First-principles data

Within GGA-PBEsol, Cd2SiGeP3As [P1] is found to have a cell volume per atom of 22.2 A^3/atom.
La2Pd2SiGe3 [Amm2] was studied in r²SCAN, where its cell volume per atom equals 20.8 A^3/atom.
La4RuZn2 [C2/m] was studied in PET-OMAD-S (machine-learned potential), where its cell volume per atom equals 24.6 A^3/atom.
Within PET-OMAD-S+D3(BJ) (machine-learned potential), Hf3ZrS8 [R-3m] is found to have a cell volume per atom of 20.8 A^3/atom.
Pb4S3Se [Pmmn] was studied in r²SCAN, where its cell volume per atom equals 27.4 A^3/atom.
IrB (iridium monoboride) [Pnma] was studied in OFR2 (remark: doubtful), where its cell volume per atom equals 11.5 A^3/atom.
RuIn3 [Pnma] was studied in GGA-PBEsol, where its cell volume per atom equals 20.3 A^3/atom.
NbW3Rh4Ni8 [I4/mmm] was studied in GGA-PBEsol, where its cell volume per atom equals 12.5 A^3/atom.
LiCuAg3Zn4 [Imm2] was studied in r²SCAN+SOC, where its cell volume per atom equals 14.7 A^3/atom.
Within SevenNet-0 (machine-learned potential), TiNb2Ru3 [P-3m1] is found to have a cell volume per atom of 15.7 A^3/atom.
La3MnInS7 [P63] was studied in HSE06 (remark: not the ground state), where its cell volume per atom equals 23.9 A^3/atom.
Al3InSe4 [Cm] was studied in LDA, where its cell volume per atom equals 25.3 A^3/atom.
WMoCrC3 [Amm2] was studied in r²SCAN, where its cell volume per atom equals 9.7 A^3/atom.
TaTiMoPt [I4/mmm] was studied in HSEsol, where its cell volume per atom equals 15.7 A^3/atom.
MgCd2SSe2 [Immm] was studied in r²SCAN, where its cell volume per atom equals 21.4 A^3/atom.
Within r²SCAN, Sr2P [Fd-3m] is found to have a cell volume per atom of 42.1 A^3/atom.
Within GGA-PBEsol, RbAlSbH [R3m] is found to have a cell volume per atom of 26.8 A^3/atom.
Within HSE06, CsKCd2SbAs [P1] is found to have a cell volume per atom of 33.2 A^3/atom.
AgAsO3 [C2/m] was studied in LDA, where its cell volume per atom equals 11.9 A^3/atom. As measured, AgAsO3 (Pca21) has a volume of 13.57 Å³/atom (diffraction).
Within r²SCAN+D3(BJ), Sc2Se3 (scandium sesquiselenide) [P-3m1] is found to have a cell volume per atom of 24.4 A^3/atom.
SrCoRh4P2 [Immm] was studied in r²SCAN, where its cell volume per atom equals 15.1 A^3/atom.
Zr3AlN [Cmcm] was studied in PET-OMAD-S (machine-learned potential), where its cell volume per atom equals 17.1 A^3/atom.
Within MACE-MPA-0 (machine-learned potential), NbMo6 [R-3] is found to have a cell volume per atom of 16.0 A^3/atom.
CsPdC2N2Br [I4/mmm] was studied in GGA-PBEsol, where its cell volume per atom equals 24.6 A^3/atom.